Calculated properties

## ordered Ga0.5Al0.5N (R3m, rhombohedral)
PBEsol results
minimum optical phonon frequency ω_min at the Γ point (imaginary modes negative): 112.9 cm⁻¹
mean high-frequency relative permittivity: 5.225
n∞ (orientational average): 2.286
double refraction (ne − no): -0.008
measured: Ga0.5Al0.5N (alloy, P63mc): electronic permittivity = 4.4 (film, in the basal plane, infrared ellipsometry)

## In2Ga2As3Sb (Amm2)
PET-MAD-S 1.6 (machine-learned potential) results
minimum optical phonon frequency ω_min at the Γ point (imaginary modes negative): 40.07 cm⁻¹